First-principles data

ZrAs2S6 in P42/m, #84 was studied in PET-OMAD-S (machine-learned potential), where its isotropic shear modulus μ (Hill approximation) equals 7.67 GPa, its Hill-averaged Young's modulus equals 19.56 GPa, its elastic modulus C11 equals 24.90 GPa, its elastic modulus C12 equals -0.46 GPa, its elastic modulus C13 equals 6.84 GPa and its elastic modulus C33 equals 78.40 GPa. Within LDA, GeBiSbTe4 in R3m is found to have an isotropic shear modulus μ (Hill approximation) of 27.31 GPa, a Hill-averaged Young's modulus of 67.36 GPa, an elastic modulus C11 of 86.74 GPa, an elastic modulus C12 of 21.82 GPa, an elastic modulus C13 of 28.40 GPa and an elastic modulus C33 of 54.64 GPa. Within GGA-PBEsol, ordered Zn0.5Cd0.5Rh2O4 in F-43m, #216 is found to have an isotropic shear modulus μ (Hill approximation) of 47.23 GPa, a Hill-averaged Young's modulus of 130.8 GPa, a highest zone-center phonon frequency of the computed cell of 653.4 cm-1, an energy of mixing ΔE_mix (reference states: ZnRh2O4 and CdRh2O4, both in space group Fd-3m) of 13.6 meV per atom, a Poisson's ratio (Hill) of 0.385 and a longitudinal wave velocity of the polycrystalline aggregate of 5.847 km/s. ordered Hf0.5Ti0.5Cl4 in P2, #3 was studied in PET-MAD-S 1.6+D3(BJ) (machine-learned potential), where its isotropic shear modulus μ (Hill approximation) equals 8.17 GPa and its Hill-averaged Young's modulus equals 20.34 GPa. Within PBE+D3(BJ), β-MgCl2 in P-3m1 is found to have an isotropic shear modulus μ (Hill approximation) of 12.49 GPa, a Hill-averaged Young's modulus of 31.42 GPa, an elastic modulus C11 of 72.12 GPa, an elastic modulus C12 of 18.49 GPa, an elastic modulus C13 of 6.74 GPa and an elastic modulus C33 of 21.93 GPa. Within SevenNet-0 (machine-learned potential), TiMoC in P3m1, #156 is found to have an isotropic shear modulus μ (Hill approximation) of 91.11 GPa, a Hill-averaged Young's modulus of 237.7 GPa, an elastic modulus C11 of 330.9 GPa, an elastic modulus C12 of 118.7 GPa, an elastic modulus C13 of 141.2 GPa and an elastic modulus C33 of 363.3 GPa. Within SevenNet-0 (machine-learned potential), ordered KLi4Ta0.5Nb0.5O5 in P1, #1 is found to have an isotropic shear modulus μ (Hill approximation) of 38.62 GPa, a Hill-averaged Young's modulus of 96.55 GPa, a highest zone-center phonon frequency of the computed cell of 773.8 cm-1, an energy of mixing ΔE_mix (reference states: KLi4NbO5 and KLi4TaO5, both in space group P-1) of -0.139 meV per atom, a Poisson's ratio (Hill) of 0.250 and a longitudinal wave velocity of the polycrystalline aggregate of 5.553 km/s. FeCoNi in P3m1 was studied in EAM (force field), where its isotropic shear modulus μ (Hill approximation) equals 55.35 GPa, its Hill-averaged Young's modulus equals 148.4 GPa, its elastic modulus C11 equals 273.4 GPa, its elastic modulus C12 equals 114.4 GPa, its elastic modulus C13 equals 82.15 GPa and its elastic modulus C33 equals 297.4 GPa. Experimentally, FeCoNi (alloy, Fm-3m) has a shear modulus of 65 GPa (isotropic average from single-crystal sound velocities) and a Young's modulus of 174 GPa (isotropic average from single-crystal sound velocities). ordered MgSn0.5Ge0.5O3 in Cm, #8 was studied in rigid-ion Morse (force field), where its isotropic shear modulus μ (Hill approximation) equals 56.36 GPa, its Hill-averaged Young's modulus equals 147.0 GPa, its highest zone-center phonon frequency of the computed cell equals 883.4 cm-1, its Poisson's ratio (Hill) equals 0.304, its longitudinal wave velocity of the polycrystalline aggregate equals 6.537 km/s and its polycrystalline shear wave velocity equals 3.469 km/s. Ti2HfCN2 in Immm was studied in MACE-MPA-0 (machine-learned potential), where its isotropic shear modulus μ (Hill approximation) equals 179.8 GPa and its Hill-averaged Young's modulus equals 441.8 GPa. Bi3SbSe2Te4 in Pm, #6 was studied in MACE-MPA-0+D3(BJ) (machine-learned potential), where its isotropic shear modulus μ (Hill approximation) equals 17.52 GPa and its Hill-averaged Young's modulus equals 45.16 GPa. Within PET-OMat-S (machine-learned potential), SnGeSi4 in Imm2, #44 is found to have an isotropic shear modulus μ (Hill approximation) of 44.79 GPa, a Hill-averaged Young's modulus of 110.7 GPa, a Poisson's ratio (Hill) of 0.236, an empirically estimated Vickers hardness of 6.764 GPa, a longitudinal wave velocity of the polycrystalline aggregate of 5.983 km/s and a polycrystalline shear wave velocity of 3.517 km/s. Within SevenNet-l3i5 (machine-learned potential), Al2Ga4PN5 in P1, #1 is found to have an isotropic shear modulus μ (Hill approximation) of 69.43 GPa, a Hill-averaged Young's modulus of 178.9 GPa, a highest zone-center phonon frequency of the computed cell of 646.7 cm-1, an energy of mixing ΔE_mix (reference states: Ga6PN5 and Al6PN5, both in space group Cm) of 5.446 meV per atom, a Poisson's ratio (Hill) of 0.288 and an empirically estimated Vickers hardness of 10.48 GPa. Ti2N2ClBr in Pmm2 was studied in PET-MAD-S 1.6+D3(BJ) (machine-learned potential), where its isotropic shear modulus μ (Hill approximation) equals 30.78 GPa and its Hill-averaged Young's modulus equals 75.54 GPa. ordered Al0.3In0.5Ga0.2As in Pm, #6 was studied in PET-MAD-S 1.6+D3(BJ) (machine-learned potential), where its isotropic shear modulus μ (Hill approximation) equals 31.82 GPa, its Hill-averaged Young's modulus equals 81.71 GPa, its highest zone-center phonon frequency of the computed cell equals 367.4 cm-1 and its energy of mixing ΔE_mix (reference states: In4GaAs5 and Al4GaAs5, both in space group R3m) equals 5.964 meV per atom. Within PET-MAD-S 1.6+D3(BJ) (machine-learned potential), ZnSiN2 in P3m1, #156 is found to have an isotropic shear modulus μ (Hill approximation) of 105.8 GPa, a Hill-averaged Young's modulus of 268.0 GPa, an elastic modulus C11 of 344.1 GPa, an elastic modulus C12 of 126.6 GPa, an elastic modulus C13 of 89.47 GPa and an elastic modulus C33 of 424.6 GPa. Within PET-OMat-S (machine-learned potential), lonsdaleite Si is found to have an isotropic shear modulus μ (Hill approximation) of 63.37 GPa, a Hill-averaged Young's modulus of 154.6 GPa, an elastic modulus C11 of 185.1 GPa, an elastic modulus C12 of 55.94 GPa, an elastic modulus C13 of 36.81 GPa and an elastic modulus C33 of 198.1 GPa. In the lab, Si (Fd-3m) shows a shear modulus of 65.97 GPa (298 K, quasi-isotropic) and a Young's modulus of 165 GPa. YVRu2 in P4/mmm, #123 was studied in SevenNet-0 (machine-learned potential), where its isotropic shear modulus μ (Hill approximation) equals 32.73 GPa, its Hill-averaged Young's modulus equals 92.25 GPa, its elastic modulus C11 equals 235.9 GPa, its elastic modulus C12 equals 149.3 GPa, its elastic modulus C13 equals 131.2 GPa and its elastic modulus C33 equals 232.8 GPa. Te in C2, #5 was studied in r2SCAN+D3(BJ), where its isotropic shear modulus μ (Hill approximation) equals 15.44 GPa, its Hill-averaged Young's modulus equals 37.58 GPa and its Poisson's ratio (Hill) equals 0.217. Experiment gives Te (A8, P3121) a Young's modulus of 41.2 GPa. Experiment gives Te (P3121) a shear modulus of 16.7 GPa (polycrystal, 298 K). Experiment gives Te (hexagonal, P3121) a Poisson's ratio of 0.33. SrCuFeO3 in Amm2, #38 was studied in MACE-MPA-0 (machine-learned potential), where its isotropic shear modulus μ (Hill approximation) equals 29.88 GPa and its Hill-averaged Young's modulus equals 80.09 GPa. Sr2HfZrO6 in P4/mmm was studied in GGA-PBE, where its isotropic shear modulus μ (Hill approximation) equals 94.58 GPa, its Hill-averaged Young's modulus equals 236.6 GPa, its elastic modulus C11 equals 278.1 GPa, its elastic modulus C12 equals 122.3 GPa, its elastic modulus C13 equals 73.92 GPa and its elastic modulus C33 equals 326.8 GPa. Within MACE-MPA-0 (machine-learned potential), CaGaSi3 in Fmm2, #42 (remark: doubtful: it relaxed to a cell whose proportions differ from the given one's by over 8%) is found to have an isotropic shear modulus μ (Hill approximation) of 12.17 GPa, a Hill-averaged Young's modulus of 34.01 GPa, a highest zone-center phonon frequency of the computed cell of 277.7 cm-1, an energy of mixing ΔE_mix (reference states: CaGa4 and CaSi4, both in space group C2/m) of 33.39 meV per atom, a Poisson's ratio (Hill) of 0.397 and a longitudinal wave velocity of the polycrystalline aggregate of 4.624 km/s. Within PET-OMat-S (machine-learned potential), NiCuAl2 in P4/mmm, #123 is found to have an isotropic shear modulus μ (Hill approximation) of 55.80 GPa, a Hill-averaged Young's modulus of 147.4 GPa, an elastic modulus C11 of 170.1 GPa, an elastic modulus C12 of 123.2 GPa, an elastic modulus C13 of 121.1 GPa and an elastic modulus C33 of 163.2 GPa. MnFeCo in P3m1 was studied in PET-OMat-S (machine-learned potential), where its isotropic shear modulus μ (Hill approximation) equals 124.4 GPa, its Hill-averaged Young's modulus equals 306.5 GPa, its elastic modulus C11 equals 400.4 GPa, its elastic modulus C12 equals 107.0 GPa, its elastic modulus C13 equals 55.78 GPa and its elastic modulus C33 equals 476.3 GPa.